{"formula": "NiAs-type BaO", "sg": "P63/mmc", "xc": "r²SCAN", "volume [Å³/atom]": 20.5}
{"formula": "ilmenite-type MnNiO3", "sg": "R-3", "case": "under biaxial strain of -3% in the (0001) plane", "xc": "PET-OMat-S (machine-learned potential)", "remark": "without LO-TO splitting", "highest zone-center phonon [cm-1]": 655}
{"formula": "orthorhombic Sr-Co-Ir-In compound Sr2CoIrIn4", "sg": "Amm2", "xc": "HSE", "volume [Å³/atom]": 23.8}
{"formula": "Na2LiTaS4", "sg": "P-42m", "case": "+2% uniaxial strain along [100]", "xc": "r²SCAN", "energy relative to the unstrained cell [meV/atom]": 1.094, "uniaxial stress, positive in tension [GPa]": 0.476}
{"formula": "tetragonal SnAu2InSb2 (tin gold indium antimonide)", "sg": "P-4m2", "xc": "TPSS", "remark": "doubtful: it includes the strain energy of another functional's geometry", "formation energy [eV/atom]": -0.03}
{"formula": "tetragonal LiCuGa2Se4 (lithium copper gallium selenide)", "sg": "I-42m", "case": "[100] axis strained uniaxially by +0.5%", "xc": "GGA-PBEsol", "volume [Å³/atom]": 22.0}
{"formula": "trigonal Ba4Ga3Si5 (barium gallium silicide)", "sg": "P3m1", "xc": "HSE", "formation energy [eV/atom]": -0.46}
{"formula": "orthorhombic LaAgO3 (lanthanum silver oxide)", "sg": "Ama2", "xc": "r²SCAN", "remark": "doubtful", "electron effective mass [m_e]": 2.45}
{"formula": "kesterite MgCu2SnSe4", "xc": "MS1", "formation energy [eV/atom]": -0.51}
{"formula": "Ta2Se3", "sg": "P21/m", "case": "+2.4% biaxial strain in the (100) plane", "xc": "HSE", "calculated band gap [eV]": 0.00}
{"formula": "rhombohedral InGa2SbN4", "sg": "R3m", "xc": "GGA-PBEsol", "volume [Å³/atom]": 13.8}
{"formula": "orthorhombic SiO2", "sg": "Pnma", "experimental value": "SiO2 (phase not stated): formation enthalpy -217.7 kcal/mol (298 K, crystalline)", "xc": "optB88-vdW", "remark": "doubtful: it includes the strain energy of another functional's geometry", "formation energy [eV/atom]": -2.80}
{"formula": "cubic La-Au-Cu compound La2AuCu", "sg": "Fm-3m", "xc": "r²SCAN", "density of states within about 0.2 eV of the Fermi level [states/eV per atom]": 0.807, "mean Fermi velocity [10⁵ m/s]": 4.424}
{"formula": "CaYCuZn", "sg": "F-43m", "xc": "GGA-PBEsol", "remark": "without LO-TO splitting", "highest zone-center phonon [cm-1]": 205}
{"formula": "orthorhombic Sr2Mg3O5 (strontium magnesium oxide)", "sg": "Immm", "case": "[001] axis strained uniaxially by +1.6%", "xc": "GGA-PBEsol", "lowest optical phonon at the zone centre (negative if imaginary) [cm⁻¹]": -99.57, "mean electronic relative permittivity": 3.821, "long-wavelength refractive index (mean over directions)": 1.955}
{"formula": "orthorhombic Sr-Au compound Sr2Au", "sg": "Pnnm", "case": "under biaxial strain of +2.4% in the (010) plane", "xc": "LDA", "density of states within about 0.2 eV of the Fermi level [states/eV per atom]": 0.574, "energy relative to the unstrained cell [meV/atom]": 3.734, "mean in-plane stress, positive in tension [GPa]": 0.643}
{"formula": "orthorhombic Ga3In2As4Sb", "sg": "Imm2", "xc": "mBEEF", "volume [Å³/atom]": 26.3}
{"formula": "cubic MnFeCoSi (manganese iron cobalt silicide)", "sg": "F-43m", "experimental value": "ordered moment 2.22 μB (polycrystal, for Mn, 295 K, XMCD sum rules)", "xc": "BLYP", "largest spin moment on one atom [μB]": 2.599}
{"formula": "HfSi2GeO8", "sg": "Cmm2", "xc": "HSE", "calculated band gap [eV]": 4.65}
{"formula": "MgTa2O6", "sg": "C2/m", "experimental value": "MgTa2O6 (P42/mnm): volume 11.38 Å³/atom (diffraction)", "xc": "HSE", "volume [Å³/atom]": 12.4}
{"formula": "tetragonal ZnGeN2", "sg": "I-42d", "experimental value": "ZnGeN2 (Pna21): highest zone-centre phonon 785.9 cm⁻¹ (single crystal, polarized micro-Raman)", "xc": "PET-OMat-S+D3(BJ) (machine-learned potential)", "remark": "without LO-TO splitting", "highest zone-center phonon [cm-1]": 735}
{"formula": "monoclinic CaYCo2Ge2 (calcium yttrium cobalt germanide)", "sg": "C2/m", "xc": "r²SCAN", "remark": "doubtful: it relaxed to a cell whose proportions differ from the given one's by over 8%", "density of states within about 0.4 eV of the Fermi level [states/eV per atom]": 0.884}
{"formula": "SrMgSn3", "sg": "I-4m2", "xc": "GGA-PBEsol", "remark": "without LO-TO splitting", "highest zone-center phonon [cm-1]": 188}
{"formula": "monoclinic LiReCl6 (lithium rhenium chloride)", "sg": "C2/m", "xc": "r2SCAN+rVV10", "density of states within about 0.2 eV of the Fermi level [states/eV per atom]": 0.458, "spin polarisation near the Fermi level [%]": 100, "largest spin moment on one atom [μB]": 1.395}